| compound | space group | system | method | remark | V/N [Å3/atom] | expt. |
|---|---|---|---|---|---|---|
| A-lanthanum oxide | - | - | PBEsol | - | 15.9 | La2O3 (Ia-3): volume = 18.62 Å³/atom (diffraction) |
| wurtzite indium antimonide | P63mc | - | LDA | - | 33.2 | InSb (F-43m): volume = 34.12 Å³/atom (diffraction) |
| Mn3Fe2Ni5 | P4/mmm | +0.75% biaxial strain in the (001) plane | MEAM (force field) | - | 11.7 | - |
| HfZrNi6 | P-6m2 | - | PBEsol | - | 12.5 | - |
| In2AlSb3 | P3m1 | - | r2SCAN | - | 33.2 | - |
| In3AlSb4 | R3m | - | PBEsol | - | 33.3 | - |
| KCo2Zn9 | P6/mmm | - | optB88-vdW | - | 17.8 | - |
| lithium tetrafluoronickelate(II) | Imma | - | PBE+U | - | 10.5 | - |
| SmCr4Ge2 | I4/mcm | - | PBE | - | 16.4 | - |
| InB2N3 | Cmc21 | - | PBEsol | - | 8.3 | - |
| Li4CoZnIn2 | R3m | - | PBEsol | - | 15.2 | - |
| MoRuN2 | Pnnm | - | PBE | doubtful: the cells may differ in a second way, such as a distortion that only some of them made, so their differences needn't come from the stated change | 9.9 | - |